Calculated properties

Mg2GeO4 [I4_1/amd] | HSE06 | theoretical widest band gap in the vicinity of the Fermi level: 5.211 eV | theoretical energy gap between occupied and unoccupied states: 5.211 eV [measured: Mg2GeO4 (spinel, Fd-3m): optical gap = 5.1 eV (film, spectroscopic ellipsometry)]
Tl2ReCl6 [Fm-3m] | HSE06 (remark: not the ground state) | theoretical widest band gap in the vicinity of the Fermi level: 2.673 eV | theoretical energy gap between occupied and unoccupied states: 2.673 eV | maximum local spin moment: 2.101 Bohr magnetons
Sc2PbHfO6 [R3] | r2SCAN | theoretical widest band gap in the vicinity of the Fermi level: 3.584 eV | theoretical energy gap between occupied and unoccupied states: 3.584 eV
Ba3NiO4 [R-3c], H substituting for O (next to 1 Ni), 1 in 16 | DD-PBE0 | theoretical widest band gap in the vicinity of the Fermi level: 2.643 eV | theoretical energy gap between occupied and unoccupied states: 2.643 eV | net spin magnetic moment per cell: 7 Bohr magnetons | maximum local spin moment: 1.464 Bohr magnetons
AlGa2AsSb2 [Pm], Zn at the Ga position (site 1 of 4), substituted fraction x = 1/8 | HSE06 | theoretical widest band gap in the vicinity of the Fermi level: 0.436 eV | theoretical energy gap between occupied and unoccupied states: 0.000 eV
ordered Ge0.5Si0.5O2 [I4_1md], neutral O vacancy (next to 2 Ge and 1 Si), supercell of 48 atoms | AK13 | theoretical widest band gap in the vicinity of the Fermi level: 3.679 eV | theoretical energy gap between occupied and unoccupied states: 3.679 eV
Nb2LaRb2O7Cl [P4/mmm], N at the O position (6-fold site), 7.14% N doping | HSE06 | theoretical widest band gap in the vicinity of the Fermi level: 0.456 eV | net spin magnetic moment per cell: 1 Bohr magnetons
chalcopyrite SnZnSb2, Nb at the Sn position, substituted fraction x = 1/8 | HISS (remark: doubtful) | theoretical widest band gap in the vicinity of the Fermi level: 0.794 eV | theoretical energy gap between occupied and unoccupied states: 0.794 eV [measured: undoped SnZnSb2 (chalcopyrite, I-42d): band gap = 0.4 eV (298 K)]
Rb2TeBr6 [I4/m] | HSE06 | theoretical widest band gap in the vicinity of the Fermi level: 2.682 eV | theoretical energy gap between occupied and unoccupied states: 2.682 eV [measured: Rb2TeBr6 (Fm-3m): optical gap = 2.19 eV (optical)]
SnBiAgS4 [Imma] | GW (G0W0 from r2SCAN) | theoretical widest band gap in the vicinity of the Fermi level: 0.841 eV | theoretical energy gap between occupied and unoccupied states: 0.841 eV
PbRbSbCl6 [P312] | DD-RSH-CAM | theoretical widest band gap in the vicinity of the Fermi level: 5.073 eV | theoretical energy gap between occupied and unoccupied states: 5.073 eV
SnSb2Te4 [R-3m], Cd substituting for Sb, 1 in 8 | rVV10 | theoretical widest band gap in the vicinity of the Fermi level: 0.326 eV | theoretical energy gap between occupied and unoccupied states: 0.000 eV
AlSc4YN6 [P2/m] | HSE06 | theoretical widest band gap in the vicinity of the Fermi level: 1.169 eV | theoretical energy gap between occupied and unoccupied states: 1.169 eV
SrTe2 [Pnma], neutral Te vacancy (8-fold site), 24-atom cell | DD-RSH-CAM (remark: doubtful: the cells may differ in a second way, such as a distortion that only some of them made, so their differences needn't come from the stated change) | theoretical widest band gap in the vicinity of the Fermi level: 1.274 eV | theoretical energy gap between occupied and unoccupied states: 1.274 eV
zinc blende ZnTe | revM06 | theoretical widest band gap in the vicinity of the Fermi level: 3.738 eV | theoretical energy gap between occupied and unoccupied states: 3.738 eV [measured: band gap = 2.2 eV (cubic, 298 K)]
ordered Cd0.25Zn0.75Se [Cm] | r2SCAN | theoretical widest band gap in the vicinity of the Fermi level: 1.547 eV | theoretical energy gap between occupied and unoccupied states: 1.547 eV [measured: Cd0.25Zn0.75Se (alloy, F-43m): band gap = 2.46 eV (film, 15 K, photoluminescence)]